DFT results

NaLiClBr [R3m], neutral Br vacancy, 28-atom cell, from the pure elements by DFT-PBE => formation energy 4.03 eV
Hf2ZrSe3Te3 [#8], two-dimensional structure, 2 layers by DFT-r2SCAN => density of states within about 0.2 eV of the Fermi level 0.113 states/eV per atom
wurtzite AlN [P63mc], (10-10) surface, 16.1 Å film by SevenNet-0 (machine-learned potential) => surface energy 2.08 J/m2
rock-salt MgSe [Fm-3m], (001) surface, 5.4 Å film by HSE06@PBE => calculated smallest direct gap 3.465 eV; vs measured: bulk MgSe (zinc blende, F-43m): band gap 4.05 eV (300 K)
CsRbPtI6 [F-43m] by DFT-PBE => energy of mixing from Cs2PtI6 and Rb2PtI6 in the Fm-3m structure 1.089 meV/atom
GaAlO3 [#161], (11-20) slab, 4.9 Å film by vdW-DF => electron affinity 4.84 eV
Hg3Zn2Te5 [Imm2] by DFT-PBE => volume 33.7 Å³/atom
ThSiO4 [I41/amd], (110) surface, 5.0 Å film by DFT-PBEsol => surface energy 1.14 J/m2
ordered Cd0.5Zn0.5Te [#1], Cu_i^{×} center, 32-atom cell by DFT-r2SCAN => calculated widest gap near the Fermi level 1.226 eV, calculated gap between filled and empty levels 0.000 eV
HfZrGe2O8 [I-4], Ga substituting for Ge (site 2 of 2), 25% Ga by DFT-r2SCAN => lattice constant a 4.891 Å, lattice constant c 10.51 Å, mean distance from the doped site to its 4 nearest neighbours 1.859 Å, change in volume per atom 0.931 %
rock-salt cadmium oxide, (110) slab, 8.3 Å film by DFT-PBEsol => mean distance to the nearest neighbour 2.276 Å, distance between the film's outermost nuclei 6.462 Å, shortest distance between two atoms 2.247 Å
vacancy-ordered double perovskite Rb2TeCl6 [Fm-3m], neutral Te vacancy, 36-atom cell by PBEsol0 => calculated widest gap near the Fermi level 3.118 eV, calculated gap between filled and empty levels 1.369 eV; vs measured: undoped Rb2TeCl6 (Fm-3m): optical gap 2.38 eV (300 K, diffuse reflectance)
rutile hafnium oxide, (001) slab, 8.0 Å film by DFT-PBE => ionization energy 5.15 eV
copper aluminum ditelluride (CuAlTe2) [#166] by DFT-PBEsol => density of states within about 0.2 eV of the Fermi level 0.479 states/eV per atom, mean Fermi velocity 5.922 10⁵ m/s
In3GaSe3S [#156], Pb_Ga center, 1 in 4 by rVV10 => substitution energy 1.14 eV
ordered W0.5Mo0.5Te2 [#8], two-dimensional structure, 1 layer by rev-vdW-DF2 => mean distance to the nearest neighbour 2.730 Å, height between the outermost atoms 3.635 Å, lattice constant a 3.532 Å, lattice constant b 6.119 Å